Simulation summary

optB88-vdW gives AlVTe2O8 in P21/c a volume per atom of 13 Å3/atom. Experiment gives AlVTe2O8 (P21/c) a volume of 13.05 Å³/atom (298 K, diffraction).
B3LYP gives Mg10Si3O14(OH)4 in Pnn2 a volume per atom of 9 Å3/atom. In the lab, it shows a volume of 8.94 Å³/atom (diffraction).
B3LYP gives cotunnite-type BaH2 a volume per atom of 19 Å3/atom. As measured, it has a volume of 18.54 Å³/atom (diffraction).
optB88-vdW predicts that spinel ZnGa2O4 in Fd-3m has a volume per atom of 11 Å3/atom.
PBE0 gives skutterudite CoAs3 a volume per atom of 17 Å3/atom. In experiments on it, the volume is 17.26 Å³/atom (diffraction).
vdW-DF3-opt2 predicts that BaSn2S5 in Pccn has a volume per atom of 25 Å3/atom. When it is measured, the volume is 25.21 Å³/atom (293 K, diffraction).
PBE0 gives AlI3 in P21/c a volume per atom of 52 Å3/atom. When it is measured, the volume is 41.17 Å³/atom (diffraction).
r2SCANh predicts that InPS4 in I-4 has a volume per atom of 25 Å3/atom. When it is measured, the volume is 23.87 Å³/atom (diffraction).
r2SCANh gives langasite-type Ca3Ga3TaSi2O14 a volume per atom of 12 Å3/atom. In the lab, it shows a volume of 12.35 Å³/atom (diffraction).
optB86b-vdW predicts that trirutile-type NiTa2O6 has a volume per atom of 11 Å3/atom. In experiments on it, the volume is 11.33 Å³/atom (diffraction).
BEEF-vdW predicts that ZrB12 in Fm-3m has a volume per atom of 8 Å3/atom. In experiments on it, the volume is 7.82 Å³/atom (293 K, diffraction).
HSEsol predicts that C15 SmRh2 has a volume per atom of 17 Å3/atom. When SmRh2 (Fd-3m) is measured, the volume is 17.61 Å³/atom (diffraction).